When TaMo$_{2}$AlB$_{8}$ (space group P6/mmm) is calculated with HISS+SOC, the density of states within about 0.4 eV of the Fermi energy is 0.237 states/eV per atom. When MoCoRh$_{5}$Ga (space group Pmmm) is calculated with PBEsol+SOC, the density of states within about 0.4 eV of the Fermi energy is 0.885 states/eV per atom. When Mg$_{2}$LaScMn$_{4}$Al$_{2}$ (space group C222) is calculated with LDA, the density of states within about 0.4 eV of the Fermi energy is 0.921 states/eV per atom, the spin polarisation near the Fermi level is 4.54 % and the largest local spin magnetic moment μ$_{spin}$ is 1.445 Bohr magnetons. When LaYRu2Ge2Si4 (space group Amm2) is calculated with MN15-L, the density of states within about 0.4 eV of the Fermi energy is 0.348 states/eV per atom. We ran LDA on Au$_{3}$In$_{2}$GaO$_{6}$ (space group C2/m) and found that its density of states within about 0.4 eV of the Fermi energy is 0.165 states/eV per atom. When ErPdBi (space group F-43m) is calculated with PBEsol (remark: doubtful), the density of states within about 0.4 eV of the Fermi energy is 1.879 states/eV per atom and the spin polarisation near the Fermi level is -82.45 %. When Ti$_{2}$Pd$_{3}$ (space group C2/m) is calculated with AM05, the density of states within about 0.4 eV of the Fermi energy is 0.977 states/eV per atom. We ran PBEsol on FeGa$_{2}$Se$_{4}$ (space group I$\bar{4}$2m) and found that its density of states within about 0.4 eV of the Fermi energy is 0.361 states/eV per atom, its frequency of the highest optical mode at Γ in the computed cell is 270.6 1/cm and its largest local spin magnetic moment μ$_{spin}$ is 3.079 Bohr magnetons. We ran HSE06 on ZrFe$_{5}$ (space group F$\bar{4}$3m) and found that its density of states within about 0.4 eV of the Fermi energy is 0.254 states/eV per atom, its spin polarisation near the Fermi level is 13.05 %, its frequency of the highest optical mode at Γ in the computed cell is 377.1 1/cm and its largest local spin magnetic moment μ$_{spin}$ is 3.190 Bohr magnetons. When Sr$_{2}$LaRu$_{3}$O$_{9}$ (space group P$\bar{3}$m1) is calculated with vdW-DF-C09, the density of states within about 0.4 eV of the Fermi energy is 0.619 states/eV per atom, the spin polarisation near the Fermi level is -16.45 % and the largest local spin magnetic moment μ$_{spin}$ is 0.947 Bohr magnetons. We ran r²SCAN+D3(BJ)-ATM+SOC on IrInO$_{4}$ (space group I4$_{1}$md) (same cell size and shape as IrAlO$_{4}$) and found that its density of states within about 0.4 eV of the Fermi energy is 0.398 states/eV per atom. When Ta$_{2}$Mo$_{2}$S$_{7}$Se (space group P3m1) is calculated with HSE06, the density of states within about 0.4 eV of the Fermi energy is 0.365 states/eV per atom. We ran PBEsol on Sb$_{2}$Ga$_{2}$Al$_{3}$As$_{7}$ (space group R3m) and found that its density of states within about 0.4 eV of the Fermi energy is 0.337 states/eV per atom. When Si3MoRu2 (space group P4/mmm) is calculated with rVV10, the density of states within about 0.4 eV of the Fermi energy is 0.502 states/eV per atom. When SrPtAgGe2 (space group F222) is calculated with r²SCAN+rVV10, the density of states within about 0.4 eV of the Fermi energy is 0.441 states/eV per atom. We ran HSE06 on inverse spinel Fe$_{3}$O$_{4}$ (at 20 GPa) and found that its density of states within about 0.4 eV of the Fermi energy is 0.191 states/eV per atom and its spin polarisation near the Fermi level is -100 %. We ran LDA on Ba$_{3}$Fe$_{2}$PbO$_{9}$ (space group P$\bar{3}$m1) (remark: not the ground state) and found that its density of states within about 0.4 eV of the Fermi energy is 0.319 states/eV per atom, its spin polarisation near the Fermi level is -32.99 % and its largest local spin magnetic moment μ$_{spin}$ is 2.610 Bohr magnetons. We ran optPBE-vdW on CaNi$_{2}$Sn$_{2}$O$_{7}$ (space group I4/mmm) (remark: not the ground state) and found that its density of states within about 0.4 eV of the Fermi energy is 0.113 states/eV per atom, its spin polarisation near the Fermi level is -15.46 % and its largest local spin magnetic moment μ$_{spin}$ is 1.523 Bohr magnetons. We ran PBEsol on Mg$_{2}$NbO$_{3}$ (space group C2/m) (remark: doubtful: it relaxed to a cell whose proportions differ from the given one's by over 8%) and found that its density of states within about 0.4 eV of the Fermi energy is 0.333 states/eV per atom and its frequency of the highest optical mode at Γ in the computed cell is 555.9 1/cm. We ran TPSS on Fe4SiGe3 (space group Im-3m) (remark: doubtful) and found that its density of states within about 0.4 eV of the Fermi energy is 0.533 states/eV per atom. We ran vdW-DF-cx on TaWNb$_{2}$S$_{8}$ (space group P3m1) and found that its density of states within about 0.4 eV of the Fermi energy is 0.530 states/eV per atom. We ran r²SCAN on Nb8AsP7 (space group Cmm2) and found that its density of states within about 0.4 eV of the Fermi energy is 0.228 states/eV per atom. When HfTa$_{2}$Pt$_{2}$S$_{10}$ (space group C2/m) (+1.5% biaxial strain in (100), no Poisson relaxation) is calculated with LDA, the density of states within about 0.4 eV of the Fermi energy is 0.322 states/eV per atom. We ran PBEsol on eta-Mn$_{3}$N$_{2}$ (space group I4/mmm) and found that its density of states within about 0.4 eV of the Fermi energy is 0.640 states/eV per atom and its largest local spin magnetic moment μ$_{spin}$ is 2.446 Bohr magnetons. As measured, Mn3N2 (I4/mmm) has an ordered moment of 3.4 μB (for Mn, 11 K, neutron powder diffraction).